With EAM (force field), we obtain for TiAl7 in Fm-3m (remark: without LO-TO splitting) a maximum zone-center phonon frequency (no LO-TO splitting) of 304 cm-1.
Calculations on BaAuGe2 in R-3m with hybrid DFT (HSE06) (remark: doubtful: it includes the strain energy of another functional's geometry) yield a formation enthalpy of -0.45 eV per atom.
Calculations on Sr2ZnCd3Pb2Si2 in C2 with r²SCAN+SOC (remark: doubtful: it includes the strain energy of another functional's geometry) yield a formation enthalpy of -0.23 eV per atom.
Calculations on Mg3Hg2Se5 in I-4m2 with PET-MAD-S 1.6 (machine-learned potential) yield a volume per atom of 27.7 Å^3/atom.
Calculations on LaHfBiO6 in P312 with hybrid DFT (HSE06) yield a volume per atom of 15.1 Å^3/atom.
With DFT (r2SCAN), we obtain for hcp Fe (ε_biax = -0.75% in the (11-20) plane) a density of states within about 0.2 eV of the Fermi energy of 1.125 states/eV per atom, a mean carrier speed at the Fermi energy of 3.893 10⁵ m/s, an E_strained − E_unstrained of 2.313 meV/atom and an average in-plane stress (tensile positive) of -5.203 GPa.
With AM05, we obtain for Li3Ti3Ir3Sn2Si in Imm2 (remark: doubtful) a hole effective mass mh* harmonically averaged over directions of 0.845 mₑ.
Calculations on Na2Li2BaP2 in R-3m with SG4 yield a volume per atom of 21.8 Å^3/atom.
With DFT (r2SCAN), we obtain for BaCu2Al in R-3m (uniaxial strain ∥ [0001]: +1.5%) (remark: without LO-TO splitting) a maximum zone-center phonon frequency (no LO-TO splitting) of 317 cm-1.
With PET-OMAD-S (machine-learned potential), we obtain for Ga5Al2P3Sb4 in R3m (ε_biax = +3% in the (0001) plane) (remark: without LO-TO splitting) a maximum zone-center phonon frequency (no LO-TO splitting) of 418 cm-1.
With PET-OMAD-S (machine-learned potential), we obtain for InAlGaP3 in Cc a bulk modulus B0 of 75 GPa.
With MS2, we obtain for CuPd2Sn in Fm-3m a density of states within about 0.2 eV of the Fermi energy of 0.376 states/eV per atom and a mean carrier speed at the Fermi energy of 9.383 10⁵ m/s.
With HSEsol, we obtain for CsRbAu2Br2F4 in Cm (with the lattice vectors of CsRbAu2Cl2F4) a computed direct band gap of 2.185 eV.
With DFT (r2SCAN), we obtain for Hf2Au3 in P4/nmm a formation enthalpy of -0.61 eV per atom.
Calculations on In5As4Sb in I-4m2 (uniaxial strain ∥ [001]: +0.8%) with hybrid DFT (HSE06) yield a computed band gap of 0.18 eV.
With DFT (r2SCAN), we obtain for MgGa3 in P4/mmm a formation enthalpy of -0.05 eV per atom.
With DFT (PBEsol), we obtain for Sc4BS3 in Cmmm a bulk modulus B0 of 107 GPa.
With SCAN+rVV10, we obtain for GeCl4 in I-42m a volume per atom of 28.1 Å^3/atom. In the lab, GeCl4 (P21/c) shows a volume of 29.76 Å³/atom (193 K, diffraction).
With DFT (r2SCAN), we obtain for CsInBr2 in R-3m a lattice constant a of 4.955 Å, a unit cell dimension c of 23.92 Å, a volumetric mass density of 3.991 g/cc, an average nearest-neighbor distance of 3.432 Å, a smallest first-neighbour distance of indium of 3.373 Å and a first-shell In bond distance (max.) of 3.373 Å.
Calculations on CuAlO2 in I-42d with vdW-DF2 yield a density of states within about 0.4 eV of the Fermi energy of 0.760 states/eV per atom.
Calculations on Ruddlesden-Popper Ba2SnO4 (ε_biax = +0.8% in the (001) plane) with hybrid DFT (HSE06) yield a computed band gap of 4.30 eV.
With DFT (r2SCAN), we obtain for GeSiN2O in Cc (with the lattice vectors of TiSiN2O) a computed direct band gap of 3.493 eV.
With SCAN+rVV10, we obtain for Mg3Hg4S5Se2 in R3m a formation enthalpy of -0.76 eV per atom.
With DFT (r2SCAN), we obtain for Ba2La2InGa3Al4 in I4mm a volume per atom of 27.4 Å^3/atom.
Calculations on Mg2SnSiO6 in C2/m with TPSSh (remark: doubtful: it includes the strain energy of another functional's geometry) yield a MgSiO3–MgSnO3 mixing energy (Cmcm endmembers as reference) of 51.33 meV/atom.
Calculations on CaZnAuAl in Cmc2_1 with DFT (r2SCAN) yield a λep of 0.439 and an electronic mean free path at room temperature of 7.969 nm.
Calculations on wurtzite GaP (uniaxial strain ∥ [11-20]: +1.6%) with DFT (r2SCAN) yield a volume per atom of 20.4 Å^3/atom. When unstrained GaP (F-43m) is measured, the volume is 20.24 Å³/atom (diffraction).
Calculations on In5P2N2Sb in Cm with hybrid DFT (HSE06) yield a computed band gap of 0.00 eV.
With MACE-MPA-0 (machine-learned potential), we obtain for Sc4Si3GeO14 in Pm (remark: without LO-TO splitting) a maximum zone-center phonon frequency (no LO-TO splitting) of 984 cm-1.
Calculations on ZrCuSi2 in P4/nmm with DFT (PBEsol) yield a lowest optical phonon frequency at Γ (imaginary shown as negative) of 143.0 cm-1.
Calculations on Hf2Rh in P-3m1 with SevenNet-l3i5 (machine-learned potential) yield a G_VRH of 12.42 GPa, an aggregate Young's modulus Y (VRH) of 35.84 GPa, an elastic stiffness c11 of 136.0 GPa, an elastic stiffness c12 of 118.8 GPa, an elastic stiffness c13 of 83.89 GPa and an elastic stiffness c33 of 121.3 GPa.
Calculations on HfTiVInC in Pmmm with DFT-LDA yield a density of states within about 0.4 eV of the Fermi energy of 0.768 states/eV per atom.